Simulation summary

When SrCoN (No. 63) is calculated with DFT-r2SCAN (remark: not an altermagnet), the spin polarisation of the current along its most favourable direction is 0.00 %, the largest altermagnetic splitting between spin-up and spin-down bands is 0.00 eV and the average altermagnetic (AM) splitting of opposite-spin bands is 0.000 eV.
We ran r²SCAN+rVV10 on Fe2SBr2 (No. 62) and found that its formation enthalpy is -0.6 eV per atom.
When Fe3ScO6 (No. 15) is calculated with r²SCANh, the cell volume per atom is 11 A^3/atom.
When B2TeS2 (No. 2) is calculated with r²SCAN+rVV10, the formation enthalpy is -0.4 eV per atom.
When SrC2 (R-3m) is calculated with DFT-r2SCAN, the cell volume per atom is 17 A^3/atom. In the lab, SrC2 (I4/mmm) shows a volume of 19.09 Å³/atom (diffraction).
We ran DFT-r2SCAN on Be4BP (R-3m) and found that its calculated E_g is 0.0 eV.
When SrMg5Ge3 (P4/nmm) is calculated with DFT-r2SCAN, the mass per unit volume is 3.42 g/cm^3, the signed distance to the hull of all other phases (positive above) is -1 meV/atom, the cohesive energy (E_coh) is 2.89 eV per atom and the total density of states (TDOS) at E_F is 0.01 per eV per atom.
We ran r²SCAN+rVV10 on V2Au3P3 (No. 59) and found that its mass per unit volume is 10.76 g/cm^3, its signed distance to the hull of all other phases (positive above) is 78 meV/atom, its cohesive energy (E_coh) is 4.41 eV per atom and its total density of states (TDOS) at E_F is 0.31 per eV per atom.
We ran r²SCAN+DMFT at 600 K with a fixed double counting, paramagnetic on HfFe7Co8 (No. 221) (double counting: fixed, bands: r2scan, kelvin: 600) and found that its paramagnetic DMFT band gap is 0.0 eV, its max. long-lived local moment m_z (DMFT, PM phase) is 2.64 Bohr magnetons and its maximum DMFT instantaneous local moment √⟨m_z²⟩ is 2.84 Bohr magnetons.
When La2ZnO2 (No. 139) is calculated with DFT-r2SCAN, the formation enthalpy is -2.5 eV per atom.
We ran r²SCAN+rVV10 on a KV3Te3(01-1) slab (No. 2) and found that its γ_surf is 0.3 J/m^2.
When ZrTiMnFe3 (No. 160) is calculated with DFT-r2SCAN, the G is 85 GPa and the Young's modulus of elasticity is 211 GPa.
We ran DFT-r2SCAN on BaPt5In2 (No. 44) and found that its formation enthalpy is -0.7 eV per atom.
We ran DFT-r2SCAN on a ZrNbSi(110) slab (No. 62) and found that its γ_surf is 2.4 J/m^2.
When Ba2WS5 (I4/mcm) is calculated with DFT-r2SCAN, the mass per unit volume is 5.23 g/cm^3, the signed distance to the hull of all other phases (positive above) is 258 meV/atom, the cohesive energy (E_coh) is 4.67 eV per atom and the total density of states (TDOS) at E_F is 0.35 per eV per atom.
We ran r²SCAN+rVV10 on NbVS3 (No. 182) and found that its mass per unit volume is 4.58 g/cm^3, its signed distance to the hull of all other phases (positive above) is 34 meV/atom and its cohesive energy (E_coh) is 5.53 eV per atom.
We ran r²SCAN+U on Rb4AgCuTiF12 (No. 109) and found that its mass per unit volume is 4.08 g/cm^3 and its signed distance to the hull of all other phases (positive above) is 34 meV/atom.
When Ge2WO5 (No. 9) is calculated with r²SCAN+rVV10, the mass per unit volume is 5.37 g/cm^3, the signed distance to the hull of all other phases (positive above) is 94 meV/atom and the cohesive energy (E_coh) is 5.64 eV per atom.
When BiNi2AlO6 (No. 146) is calculated with r²SCAN+U+rVV10, the cell volume per atom is 10 A^3/atom.
When a Cu3HgS8(21-31) slab (No. 148) is calculated with r²SCAN+rVV10, the γ_surf is 0.6 J/m^2.
When Rb2SnO2S (Cmcm) is calculated with r²SCAN+rVV10, the bulk modulus B_0 is 38 GPa.
When Fe4SnSe3S2 (P1) is calculated with r²SCAN+rVV10, the cell volume per atom is 22 A^3/atom.
We ran r²SCAN+rVV10 on a Ga2Se2S(010) slab (No. 9) and found that its E_vac − E_VBM is 6.0 eV.
We ran r²SCAN+rVV10 on TiPt3Sb5 (No. 1) and found that its net magnetic moment μ is 0.0 μB/atom.